We ran DFT (r2SCAN) on the (211) face of Cu2LuO4 in No. 88 (terminated by LuO2 over Cu3O2 and, on the other side, terminated by O over Cu) and found that its surface energy averaged over both terminations is 1.44 J/m^2 and its tensile surface stress averaged over both faces and all in-plane directions is 2.2 N/m.

When O vacancy in Pd(IO3)2 in Pbca (site 8c at 0.18 -0.01 0.45) is calculated with r²SCAN+rVV10 with HSE06 band edges, the zero-phonon line (ZPL) for hole capture at q = -1 is 2.04 eV, the dFC (hole capture, initial charge state -1) is 0.41 eV, the average phonon energy for hole capture in charge state -1 is 57 meV, the HR factor S, lower limit (h⁺ capture, charge state -1) is 7.1, the classical barrier for nonradiative hole capture in charge state -1 is 1.65 eV and the peak emission energy Eem for hole capture at charge -1 (if radiative) is 1.63 eV.

When a lanthanum atom occupying a mercury lattice site in AsHgInSe in No. 160 is calculated with hybrid DFT (HSE06), the (1+/0) thermodynamic transition level above the valence band edge is 0.20 eV and the (1+/0) thermodynamic transition level below the conduction band edge is 0.00 eV.

When diffusion of interstitial nickel in GeSi (ordered zinc-blende, neutral) is calculated with hybrid DFT (HSE06), the E_mig for diffusion in three dimensions is 0.39 eV.

We ran hybrid DFT (HSE06) on a substitutionally disordered alloy of W0.5Mo0.5S2 in No. 194 and found that its theoretical band gap with SOC is 1.51 eV, its theoretical min. direct Eg (sampled k-points) is 2.23 eV and its theoretical bowing constant of the band gap is 0.04 eV. In experiments on undoped W0.5Mo0.5S2 (alloy, P63/mmc), the band gap is 1.4 eV (photoluminescence at ambient conditions).

When the (0001) face of AsRhSc in No. 189 (terminated by Sc3As over Rh3As2) is calculated with DFT (r2SCAN), the work function is 3.97 eV.

We ran DFT (r2SCAN) on a neutral platinum monovacancy in PtTm2 in No. 62 (platinum chemical potential at its upper limit) and found that its formation energy before relaxation is 4.44 eV and its change in the non-4f part of the net moment is 0.0 Bohr magnetons.

We ran hybrid DFT (HSE06) on Li on Mg's site in magnesite (MgCO3) in R-3c (remark: further charges may be stable) and found that its (0/1-) thermodynamic transition level above the valence band edge is 0.80 eV and its (0/1-) thermodynamic transition level below the conduction band edge is 6.36 eV.

We ran DFT (r2SCAN) on the (12-31) surface of Zr2Co12P7 in P-6 (ending in P over 2 P and, on the other side, ending in P over CoP) and found that its surface energy averaged over both terminations is 1.95 J/m^2 and its tensile surface stress averaged over both faces and all in-plane directions is 2.1 N/m.

We ran DFT (r2SCAN) on the (10-11) face of Nb3Se6V in No. 182 (terminated by Se over Se, Nb, Se, Se, Nb, Se, Se, Nb, Se and V) and found that its work function is 5.00 eV.

We ran r²SCAN+rVV10 on the (101) surface of AgBi2F12 in P-1 (ending in F over F and F) and found that its specific surface energy is 0.21 J/m^2.

We ran DFT (r2SCAN) on a neutral silicon monovacancy in chalcopyrite CdP2Si (silicon chemical potential at its upper limit) (remark: ends as P on Si's site beside a vacancy of P) and found that its ΔM_tot is 0.0 Bohr magnetons.

When the (1-10) surface of InAsO4·H2O in P-1 (ending in H (out of H2O) over OH (out of H2O) and O, from the bulk band edges) is calculated with DFT (r2SCAN), the electron affinity χ is 4.69 eV.

We ran DFT (r2SCAN) on the (10-10) surface of LaRh3B2 in P6/mmm (ending in B over 2 Rh and, on the other side, ending in LaRh over B) and found that its surface energy averaged over both terminations is 1.99 J/m^2 and its tensile surface stress averaged over both faces and all in-plane directions is 1.7 N/m.

When Se on S's site in Bi2Se2S in Pnma is calculated with r²SCAN+rVV10 with HSE06 band edges (remark: further charges may be stable), the (2+/0) thermodynamic transition level above the valence band edge is 0.24 eV and the (2+/0) thermodynamic transition level below the conduction band edge is 1.29 eV.

When the (0001) face of GePdSc in No. 189 (terminated by Sc3Ge over Pd3Ge2) is calculated with DFT (r2SCAN), the work function is 3.82 eV.

We ran hybrid DFT (HSE06) on a germanium atom occupying a gallium lattice site in rhombohedral F3Ga and found that its (1+/1-) thermodynamic transition level above the valence band edge is 6.41 eV and its (1+/1-) thermodynamic transition level below the conduction band edge is 1.34 eV.

When the (110) face of TlSe-type STl (terminated by half a plane of Tl over S) is calculated with r²SCAN+rVV10, the tensile surface stress τ averaged over in-plane directions is 0.2 N/m.

We ran r²SCAN on a learned potential's paths on vacancy-mediated lutetium self-diffusion in β-Lu2O7Si2 (ion charge: 3, path: the easiest that leads in all three directions) and found that its Em (3D) is 3.34 eV.

We ran DFT (r2SCAN) on the (10-2) face of Ba4Bi2O9 in No. 2 (terminated by O over Ba2Bi4O8, from the bulk band edges) and found that its ionization potential (IP) is 5.03 eV.

When LaOSn in No. 129 is calculated with DFT (r2SCAN), the V/N is 23.5 Å³ per atom.

When AsGe2Hg2P3 in No. 5 is calculated with r²SCAN with HSE06 band edges, the Fermi-level limit for hole doping measured upward from the top of the valence band is -0.04 eV and the n-type Fermi-level limit below the conduction band edge is -0.48 eV.

We ran r²SCAN+rVV10 with HSE06 band edges on V on Mg's site in Mg3ZnTe4 in P-43m and found that its (1+/0) thermodynamic transition level above the valence band edge is 1.21 eV, its (1+/0) thermodynamic transition level below the conduction band edge is 1.61 eV, its (0/1-) thermodynamic transition level above the valence band edge is 2.72 eV and its (0/1-) thermodynamic transition level below the conduction band edge is 0.10 eV.

When interstitial sulfur in tungstenite (S2W) in No. 194 (under the most favorable growth conditions for the defect) is calculated with r²SCAN+rVV10 with HSE06 band edges (remark: further charges may be stable), the ΔHf (EF = E_VBM + Eg/2) is 3.26 eV.